Calculations on orthorhombic AlGa₄InN₆ [#25] with vdW-DF yield a hole mass (harmonic mean over directions) of 0.508 m_e. In experiments on TiSi2 (Fddd), the volume is 14.14 Å³/atom (diffraction). Calculations on orthorhombic TiSi₂ (titanium disilicide) [#65] with SevenNet-0 (machine-learned potential) yield a volume of 14 Å³/atom. Calculations on orthorhombic Cd₂HgTe₄Zn [#25] with r2SCAN yield a hole mass (harmonic mean over directions) of 0.166 m_e. With PET-MAD-S 1.6 (machine-learned potential), we obtain for hexagonal CuLa₃S₇Zr [#173] (+1.2% biaxial strain in the (10-10) plane) (remark: doubtful) an energy relative to the unstrained cell of 1.665 meV/atom and a mean in-plane stress, positive in tension of 0.882 GPa.